Calculated properties

PBEsol gives Zr3VCN in Imm2 (on the lattice of Ti3VCN) a lowest optical phonon at the zone centre (negative if imaginary) of 179.8 cm⁻¹.
r2SCAN+SOC gives TiZrGe (titanium zirconium germanide) in I4/mmm a density of states within about 0.2 eV of the Fermi level of 0.648 states/eV per atom.
r2SCAN predicts that half-Heusler BiRhZr (ε_biax = +1% in the (001) plane) (remark: without LO-TO splitting) has a top optical phonon of 190 cm⁻¹.
PBEsol gives BaAuGe in P-6m2 a density of states within about 0.2 eV of the Fermi level of 0.867 states/eV per atom, a mean Fermi velocity of 3.338 10⁵ m/s, a Drude plasma energy (mean over directions) of 4.038 eV, a Drude plasma energy (in the basal plane) of 4.764 eV, a Drude plasma energy (along c) of 1.878 eV and a resistivity times mean free path, ρλ (mean over directions) of 16.17 10⁻¹⁶ Ω m².
HSE06+BSE predicts that H₃SBr in R3m (under uniaxial strain of +3% in the [11̄00] direction) has a binding energy of the lowest direct exciton of 0.767 eV, an energy of the lowest bright exciton of 4.894 eV and a refractive index at 589 nm with excitons of 2.200.
HSE06 gives Mg3Sc4Al in P4/mmm (remark: without LO-TO splitting) a top optical phonon of 277 cm⁻¹.
r2SCAN gives BeO (beryllium oxide) in P4₂/mnm (at 5 GPa) (remark: without LO-TO splitting) a top optical phonon of 1006 cm⁻¹. Experimentally, BeO (bromellite, P63mc) at ambient pressure has a highest zone-centre phonon of 1097 cm⁻¹ (Raman).
r2SCAN+SOC gives HfTiAu intermetallic in P4/nmm a density of states within about 0.2 eV of the Fermi level of 0.392 states/eV per atom.
r2SCAN predicts that PdMn₇ intermetallic in Fm3̄m (ε_biax = -3% in the (001) plane) (remark: doubtful: the cells may be in different spin or electronic states, so their differences needn't come from the stated change) has a net moment of 3.44 μB per atom.
PET-OMAD-S (machine-learned potential) gives CaZr₂Ir₂ intermetallic in I4/mmm a lowest optical phonon at the zone centre (negative if imaginary) of 101.6 cm⁻¹.
r2SCAN gives SrRbCsSe₂O₈ in R3m a mean electron mass of 0.51 electron masses.
PBEsol gives Ba₂LuWO₆ (barium lutetium tungsten oxide) in C2/m a volume of 14.2 Å³ per atom.
PBEsol predicts that Nb₂ZnC (niobium zinc carbide) in P6₃/mmc has a volume of 14.2 Å³ per atom.
PET-MAD-S 1.6 (machine-learned potential) predicts that Hg₂Cd₄Se₂TeS₃ in C2 (at 6 GPa) has a volume of 25.6 Å³ per atom.
BEEF-vdW predicts that W2GeSi3 in P4mm has an energy of formation of -0.19 eV per atom.
PBEsol gives rocksalt ZrN ((110) plane strained biaxially by +1.6%, remaining dimensions unchanged) a density of states within about 0.2 eV of the Fermi level of 0.336 states/eV per atom, a mean Fermi velocity of 10.01 10⁵ m/s, a Drude plasma energy (mean over directions) of 8.657 eV, a resistivity times mean free path, ρλ (mean over directions) of 6.809 10⁻¹⁶ Ω m², an energy relative to the unstrained cell of 11.38 meV/atom and a mean in-plane stress, positive in tension of 9.347 GPa. In the lab, ZrN (Fm-3m) shows a plasma energy of 8.07 eV (film, 295 K, Drude-Lorentz fit to published optical spectra).